Computed values

* Ba2MgSb2 (P-3m1): DFT (PBEsol) mean atomic volume 37.8 Å3/atom
* BaMg4Ga2Pb (P4/mmm): DFT-LDA mean atomic volume 24.7 Å3/atom
* rock-salt TiC, +0.5% axial strain in the [110] direction: DFT (r2SCAN) mean atomic volume 10.2 Å3/atom; vs measured: unstrained TiC (Fm-3m): volume 10.13 Å³/atom (diffraction)
* ScNbAl4 (F-43m): rSCAN mean atomic volume 16.7 Å3/atom
* Ti4Bi2Sb5As (Amm2): hybrid DFT (HSE06) mean atomic volume 21.2 Å3/atom
* PbZn3S4 (I-42m): DFT (PBEsol) mean atomic volume 22.3 Å3/atom
* RbCuO (Cmcm): MACE-MPA-0 (machine-learned potential) mean atomic volume 24.3 Å3/atom; vs measured: RbCuO (I4/m): volume 22.12 Å³/atom (diffraction)
* Ga2AlN2P (Imm2): HISS+SOC mean atomic volume 13.5 Å3/atom
* InB3N4 (P-43m), at 6 gigapascals: PET-OMat-S (machine-learned potential) mean atomic volume 8.0 Å3/atom
* MgIr2Ga (P4/mmm), (100)-plane biaxial strain: -1.5%: SCAN+rVV10 mean atomic volume 13.3 Å3/atom
* LaCN2F (Cmcm): vdW-DF-C09 mean atomic volume 13.0 Å3/atom
* Ti3InN (Pm-3m), +4.5% uniaxial strain along [001]: DFT-LDA mean atomic volume 14.1 Å3/atom
* Sc4BiTe4 (C2/m): DFT (r2SCAN) mean atomic volume 28.5 Å3/atom
* B35 FeGe: TM mean atomic volume 13.9 Å3/atom; vs measured: FeGe (P213): volume 12.89 Å³/atom (diffraction)
* CsRbCd2P2 (P4mm), (001)-plane biaxial strain: -1.6%: hybrid DFT (HSE06) mean atomic volume 28.9 Å3/atom
* ordered Ge0.75Si0.25 (R3m), (0001)-plane biaxial strain: +2%: DFT-LDA mean atomic volume 22.7 Å3/atom
* YOBr (P4/nmm): DFT (r2SCAN) mean atomic volume 21.1 Å3/atom
* CuAlBi (P6_3mc): hybrid DFT (HSE06) mean atomic volume 21.6 Å3/atom
* Hf2AlSi2 (Immm), (010)-plane biaxial strain: -0.8%: SG4 mean atomic volume 16.3 Å3/atom
* Ti2Pt2SiGe (P-4m2): DFT (r2SCAN) mean atomic volume 17.2 Å3/atom
* GaAl2N3 (Cmc2_1): DFT (r2SCAN) mean atomic volume 10.7 Å3/atom
* Rh2ZnAl (P4/mmm): HSE12s mean atomic volume 13.1 Å3/atom
* SrCaAuGa (R3m): r2SCAN+rVV10 mean atomic volume 32.0 Å3/atom
* Fr2NbSeCl5 (I4mm), +1.5% axial strain in the [001] direction: DFT (r2SCAN) mean atomic volume 33.8 Å3/atom